Simulation summary

PET-OMAD-S+D3(BJ) (machine-learned potential) predicts that Al4CO4 (Cmc21) ((001)-plane biaxial strain: +1%) has a strain-induced change in total energy of 1.721 meV atom⁻¹ and a mean in-plane stress (negative in compression) of 2.245 GPa.
HSE gives Ba10CaLa (I4/mmm) an E_f of 0.05 eV atom⁻¹.
HSE predicts that CsCN (Pmmn) has a Γ-point frequency of the computational cell's topmost phonon branch of 2172 cm⁻¹.
r²SCAN gives CuAgHgSnS4 (I-4) ((001)-plane biaxial strain: +0.75%) (remark: without LO-TO splitting) an ω_max(Γ) of 331 cm⁻¹.
PET-OMat-S+D3(BJ) (machine-learned potential) gives ordered In0.5Ga0.5Sb (Cm) a K0 of 44 GPa.
GGA-PBEsol predicts that Ti2Au (I4/mmm) has a ΘD (elastic) of 309.4 K.
SevenNet-l3i5 (machine-learned potential) gives Hf3NbCN3 (Pm-3m) a polycrystalline longitudinal elastic wave velocity vl of 6.023 km/s, a transverse wave speed cT in a polycrystalline solid of 3.233 km/s and a ΘD (elastic) of 473.7 K.
r²SCAN predicts that ordered SnSe0.2Te0.8 (C2/m) has an average nearest-neighbor distance around Sn (CN = 6) of 3.152 angstrom.
optB88-vdW gives AuPd5As (P4/mmm) a density of states N(E) averaged over approximately EF ± 0.2 eV of 0.476 states/eV per atom.
r²SCAN predicts that ordered MgS0.2Te0.8 (I-4m2) (remark: without LO-TO splitting) has an ω_max(Γ) of 317 cm⁻¹.
HSE gives SrTiPt (P4/nmm) (remark: without LO-TO splitting) an ω_max(Γ) of 277 cm⁻¹.
r²SCAN predicts that YSc3O8 (Cm) ((010)-plane biaxial strain: +0.8%) has a static εr of 13.0.
HSE gives Ta2V3Cu (R-3m) a volume of 14.5 Å³ per atom.
SevenNet-0 (machine-learned potential) gives AgGeSeF (P4/nmm) an E_f of -0.73 eV atom⁻¹.
r²SCAN predicts that HfN (P63/mmc) has a phonon-limited basal-plane resistivity at 300 K of 31.95 uOhm cm, a c-axis resistivity due to electron-phonon scattering at 300 K of 8.803 uOhm cm, a λep of 0.427 and an electronic mean free path ℓ at 300 K of 8.380 nm. In the lab, HfN (Fm-3m) shows a resistivity of 33 μΩ cm (295 K, handbook value). In the lab, HfN (cubic, Fm-3m) shows a resistivity of 33 μΩ cm (298 K).
HSE gives Ge3SeTe2 (P3m1) (remark: without LO-TO splitting) an ω_max(Γ) of 196 cm⁻¹.